First-principles data

Sr2Ag5Zn5 (P6mm); PW91 (remark: doubtful: it includes the strain energy of another functional's geometry); energy of formation: -0.22 eV per atom
tetragonal YbTiWO6 (P4mm, tetragonal); PBE (remark: doubtful: it includes the strain energy of another functional's geometry); energy of formation: -2.68 eV per atom
hexagonal Ge3Si3N8 (P-6, hexagonal), under biaxial strain of +1.5% in the (0001) plane, other dimensions fixed; PBE; static permittivity: 9.2
hexagonal TaVN2 (P-6m2, hexagonal), under biaxial strain of +2.4% in the (10-10) plane, other dimensions fixed; SCAN (remark: doubtful); density of states within about 0.2 eV of the Fermi level: 0.063 states/eV per atom
orthorhombic Mg3Sb2As2P2 (Cmm2, orthorhombic), [010] axis strained uniaxially by +1%; r2SCAN; longest distance from As to its first shell of neighbours: 2.800 Å; mean transverse strain: -0.353 %
2H-SiC, ε_biax = -1.5% in the (0001) plane; LDA; lowest optical phonon at the zone centre (negative if imaginary): 259.4 cm⁻¹
orthorhombic GaAlAs2 (Ima2, orthorhombic); PBEsol (remark: doubtful: it includes the strain energy of another functional's geometry); energy relative to the R3m order: 0.558 meV/atom
AuScI4 (C2/m); PBE+D3(BJ) (remark: doubtful); mean electron mass: 0.76 electron masses
cubic SnSi3Ge4 (P-43m, cubic); GFN1-xTB (tight binding) (remark: doubtful: the gap is so narrow that the bands may be crossed or inverted); calculated band gap: 0.08 eV
orthorhombic P (Cmce, orthorhombic), under 1 GPa; PBE+D3(BJ); volume: 17.0 Å³ per atom [measured: P (Cmce) at ambient pressure: volume 19.03 Å³/atom (293 K, diffraction)]
tetragonal SnO2 (I41/amd, tetragonal), cell parameters taken from TiO2; PBE (remark: without LO-TO splitting); top optical phonon: 957 cm⁻¹ [measured: unstrained SnO2 (rutile, P42/mnm): highest zone-centre phonon 782 cm⁻¹ (single crystal, B2g, Raman active)]
BaCuTeF (P4/nmm); PBEsol; energy of formation: -1.95 eV per atom
orthorhombic YScAlN3 (Amm2, orthorhombic); r2SCAN; lattice constant a: 4.522 Å; lattice constant b: 4.564 Å; lattice constant c: 14.02 Å; density: 4.658 g/cm³; mean distance to the nearest neighbour: 2.126 Å; shortest distance from Al to its first shell of neighbours: 1.901 Å
rhombohedral TiSTe (R3m, rhombohedral), under 2 GPa; LDA; density of states within about 0.2 eV of the Fermi level: 0.696 states/eV per atom; mean Fermi velocity: 1.786 10⁵ m/s
ErPrCo6 (R3m); PBE; volume: 14.8 Å³ per atom
YScInN3 (C2/m), C2/m order with 57% unlike pairs; r2SCAN; volume: 13.0 Å³ per atom
rhombohedral Sc3GaAlN5 (R3m, rhombohedral); PBE; static permittivity: 43.7
NaLiBi2O6 (R3); WC; energy of formation: -1.23 eV per atom
hexagonal LuInO3 (P63/mmc, hexagonal); PBE+D3; volume: 14.2 Å³ per atom
orthorhombic BaCu3O4 (Cmmm, orthorhombic), ε_biax = +3% in the (001) plane; PET-OMat-S (machine-learned potential); energy relative to the unstrained cell: 24.76 meV/atom; mean in-plane stress, positive in tension: 8.143 GPa
trigonal Si3C2Sn (P3m1, trigonal), under 8 GPa; rev-vdW-DF2; change in volume: -8.450 %
cubic CdSe (F-43m, cubic); LDA; volume: 27.5 Å³ per atom [measured: CdSe (P63mc): volume 28.05 Å³/atom (diffraction)]
Au2In3Sb (R3m), +2% biaxial strain in the (0001) plane; PBE; density of states within about 0.2 eV of the Fermi level: 0.378 states/eV per atom; mean in-plane stress, positive in tension: 1.289 GPa
orthorhombic Zn5Se3Te2 (Imm2, orthorhombic), [001] axis strained uniaxially by -1%; PBEsol; mean electron mass: 0.09 electron masses